HoIrGe2 (Immm): theory against experiment

### Volume
| source | value | notes |
|---|---|---|
| r²SCAN | 18.71 Å³/atom | calculated |
| lab | 18.65 Å³/atom | diffraction |